Simulation summary

Calculations on L12 NbRu3 (Pm-3m) (-2.4% biaxial strain in the (111) plane) with HSE06 yield an average volume per atom of 13.8 A^3/atom.
Calculations on hexagonal Nb₂MgB₆ (P6/mmm, #191) with LDA yield an average volume per atom of 8.9 A^3/atom.
Calculations on orthorhombic AlSrBaGe (Amm2, #38) with HSE12s yield an average volume per atom of 33.6 A^3/atom.
With r2SCAN, we obtain for rhombohedral ordered Sn₀.₂Ge₀.₈ (R3m, #160) an average volume per atom of 25.2 A^3/atom.
With SCAN, we obtain for Pt2AgZn (Pmmm) an average volume per atom of 14.9 A^3/atom.
Calculations on monoclinic Ag₂NaKC₄N₄ (P2/m, #10) with GAM yield an average volume per atom of 21.9 A^3/atom.
Calculations on orthorhombic AlAg₄ (Immm, #71) (at 5 GPa) with PBEsol yield an average volume per atom of 15.7 A^3/atom.
With HSE06, we obtain for cubic GaIrZrMg (F-43m, #216) an average volume per atom of 16.3 A^3/atom.
With PBEsol, we obtain for tetragonal Ga₂La₃ (I4/mmm, #139) (-3% biaxial strain in the (001) plane) an average volume per atom of 26.6 A^3/atom.
With MS-B86bl, we obtain for trigonal GaSrCsCl₆ (P312, #149) an average volume per atom of 38.3 A^3/atom.
With r2SCAN, we obtain for rhombohedral ordered Sn₀.₂₅Ge₀.₇₅ (R3m, #160) an average volume per atom of 25.8 A^3/atom.
With PET-OMAD-S (machine-learned potential), we obtain for tetragonal PtAg (P4/nmm, #129) an average volume per atom of 15.7 A^3/atom.
Calculations on monoclinic La₂C₂P₄ClF (Pm, #6) with PET-MAD-S 1.6 (machine-learned potential) yield an average volume per atom of 22.2 A^3/atom.
Calculations on rhombohedral ZrSe₂ (R-3m, #166) (-1.5% biaxial strain in the (0001) plane) with LDA yield an average volume per atom of 24.2 A^3/atom.
Calculations on monoclinic CaSrBa₂Se₄ (P2/m, #10) with SevenNet-l3i5 (machine-learned potential) yield an average volume per atom of 33.1 A^3/atom.
Calculations on In4AlAs4Sb (R3m) with r2SCAN yield an average volume per atom of 28.7 A^3/atom.
With vdW-DF-cx, we obtain for BaSrS2O8 (R-3) (at 15 GPa) an average volume per atom of 11.9 A^3/atom.
With HSE06, we obtain for cubic PbSn₃Te₄ (Pm-3m, #221) an average volume per atom of 32.7 A^3/atom.
Calculations on rhombohedral Ge₂Si₂C (R3m, #160) (+1.2% biaxial strain in the (0001) plane) with HSE06 yield an average volume per atom of 17.2 A^3/atom.
Calculations on tetragonal BiY₂O₂ (I4/mmm, #139) with MACE-MPA-0 (machine-learned potential) yield an average volume per atom of 20.5 A^3/atom.
With PET-OMat-S (machine-learned potential), we obtain for GeSi2 (I41/amd) an average volume per atom of 21.4 A^3/atom.
With PBEsol, we obtain for monoclinic Pb₆S₅Te (C2/m, #12) an average volume per atom of 27.0 A^3/atom.
With PBEsol, we obtain for wurtzite ZnO (P6₃mc, #186) an average volume per atom of 11.8 A^3/atom. In experiments on it, the volume is 11.90 Å³/atom (293 K, diffraction).
With SevenNet-l3i5 (machine-learned potential), we obtain for rhombohedral FeRu₃La₂ (R-3m, #166) an average volume per atom of 18.8 A^3/atom.
Calculations on rhombohedral Ga₇P₃As₂Sb₂ (R3m, #160) with GFN1-xTB (tight binding) yield an average volume per atom of 24.7 A^3/atom.
Calculations on rhombohedral Nb₃ZrC₃ (R3m, #160) with N12 yield an average volume per atom of 12.5 A^3/atom.
With LDA, we obtain for rhombohedral Sb₄S₃SeTe₂ (R3m, #160) an average volume per atom of 25.8 A^3/atom.
Calculations on orthorhombic Zr₂CaSO₈ (Cmmm, #65) with PBEsol yield an average volume per atom of 11.3 A^3/atom.
Calculations on tetragonal Pt₂TaScCa (I-4m2, #119) with r2SCAN yield an average volume per atom of 21.6 A^3/atom.
With SevenNet-0 (machine-learned potential), we obtain for monoclinic Nb₂NaKO₆ (Pm, #6) (-1.5% biaxial strain in the (001) plane) an average volume per atom of 13.3 A^3/atom.
Calculations on tetragonal SbSO (I4/mmm, #139) (-2% uniaxial strain along [110]) with r2SCAN+D3(BJ)-ATM+SOC yield an average volume per atom of 17.1 A^3/atom.
Calculations on wurtzite AlAs (P6₃mc, #186) (at 4 GPa) with LDA yield an average volume per atom of 21.3 A^3/atom. Experiment gives AlAs (F-43m) at ambient pressure a volume of 22.67 Å³/atom (diffraction).